Calculated properties

CoPd3 (P4/nmm); BEEF-vdW; net spin moment: 0.62 μ_B/atom [experimental value: CoPd3 (alloy, Fm-3m): saturation moment per atom = 0.85 μB (magnetic induction)]